Calculated properties

1. tetragonal CdSe in P4_2/mnm, biaxial ε∥ = +3%, (100) plane: r2SCAN calculated minimum vertical band gap 1.015 eV [measured: unstrained CdSe (α, P63mc): band gap = 1.74 eV (298 K)]
2. MgZn3Se4 in C2/m: optPBE-vdW calculated minimum vertical band gap 0.537 eV
3. tetragonal BeRuSi in I4mm: HSE06 calculated minimum vertical band gap 1.400 eV, hole effective mass mh* harmonically averaged over directions 0.158 m_e
4. monoclinic CaSbO3 in C2/m: r2SCAN calculated minimum vertical band gap 2.206 eV
5. monoclinic TiSeS4 in P2/m: r2SCAN0 calculated minimum vertical band gap 1.689 eV, median of the optical transition energies 3.820 eV
6. orthorhombic WTeO6 in Cmmm: PBEsol calculated minimum vertical band gap 1.061 eV
7. triclinic C34H26 in P-1, 1.5 GPa: LDA calculated minimum vertical band gap 1.767 eV
8. trigonal InAl3SbAs3 in P3m1: HSE06 calculated minimum vertical band gap 1.165 eV, hole effective mass mh* harmonically averaged over directions 0.242 m_e
9. K3Mg2F7 in I4/mmm: GW (G0W0 from HSE06) calculated minimum vertical band gap 11.70 eV, median of the optical transition energies 23.36 eV
10. Mo2O2ICl7 in P1, +1.5% biaxial strain in the (100) plane, other dimensions held: vdW-DF2 calculated minimum vertical band gap 0.578 eV
11. monoclinic MgIn2Se2S2 in C2: HSE06 calculated minimum vertical band gap 2.351 eV, hole effective mass mh* harmonically averaged over directions 0.544 m_e
12. Ga2SbP in Pmc21, on the lattice of Ga2AsP: evGW0@r2SCAN calculated minimum vertical band gap 1.120 eV
13. monoclinic Pb2LaBiO6 in C2/m, at the lattice parameters of Ba2LaBiO6: HSE06 calculated minimum vertical band gap 2.597 eV
14. monoclinic C6H18Cl4P2Si in P2_1/c: RS-DDH calculated minimum vertical band gap 7.179 eV
15. Cd3BeSSe3 in P3m1: HSE06 calculated minimum vertical band gap 1.841 eV
16. LiInGeSe4 in I-4: MS2 calculated minimum vertical band gap 2.071 eV
17. monoclinic Au5PS4Cl2 in Cm, at the lattice parameters of Ag5PS4Cl2: LDA calculated minimum vertical band gap 0.910 eV
18. orthorhombic Lu2SSe2 in Immm, under uniaxial strain of -1% in the [001] direction: LDA calculated minimum vertical band gap 1.308 eV
19. orthorhombic TaVO5 in Pmc2_1: HSE06 calculated minimum vertical band gap 3.204 eV
20. alpha-Ga2O3, biaxial ε∥ = -1.2%, (10-10) plane: PBEsol calculated minimum vertical band gap 3.041 eV [measured: unstrained Ga2O3 (α (corundum), R-3c): smallest direct gap = 5.3 eV]
21. PbGe2SeTe2 in I4/mmm: LDA calculated minimum vertical band gap 0.480 eV
22. triclinic Ag2CdZn3Ga2S8 in P1, 4 GPa: revPBE0 calculated minimum vertical band gap 3.637 eV
23. monoclinic CuNbO3 in P2_1/c: HSE06 calculated minimum vertical band gap 1.972 eV, median of the optical transition energies 6.010 eV [measured: CuNbO3 (C2/m): smallest direct gap = 2.09 eV (powder, diffuse reflectance)]
24. Mg2Zn3S5 in Imm2: MVS calculated minimum vertical band gap 3.644 eV
25. rhombohedral BiFeO3 in R3c: r2SCAN+rVV10 calculated minimum vertical band gap 1.892 eV
26. trigonal B2PAs in P3m1: SCAN calculated minimum vertical band gap 2.769 eV
27. InB3N4 in Amm2, +0.75% biaxial strain in the (010) plane: HSE06 calculated minimum vertical band gap 2.212 eV, hole effective mass mh* harmonically averaged over directions 0.754 m_e, energy difference ΔE with respect to the unstrained lattice 1.711 meV/atom, mean in-plane normal stress in the tension-positive convention 3.918 GPa
28. orthorhombic Cd3MgS2Te2 in Pmm2, biaxial ε∥ = +0.8%, (100) plane: BLYP+D3 calculated minimum vertical band gap 0.955 eV
29. cubic NaCaPbNbO6 in F-43m: HSE06 calculated minimum vertical band gap 3.700 eV
30. orthorhombic RbAu2PSe4 in I222: HSE06 calculated minimum vertical band gap 2.282 eV, hole effective mass mh* harmonically averaged over directions 0.663 m_e
31. monoclinic Cu2CdSiSe2Te2 in C2, at the lattice parameters of Cu2CdSiS2Te2: HSE12 calculated minimum vertical band gap 1.930 eV, median of the optical transition energies 5.456 eV
32. AlO in Imm2, -3% biaxial strain in the (010) plane: HSE06 calculated minimum vertical band gap 3.053 eV, hole effective mass mh* harmonically averaged over directions 1.165 m_e, energy difference ΔE with respect to the unstrained lattice 22.82 meV/atom, mean in-plane normal stress in the tension-positive convention -8.361 GPa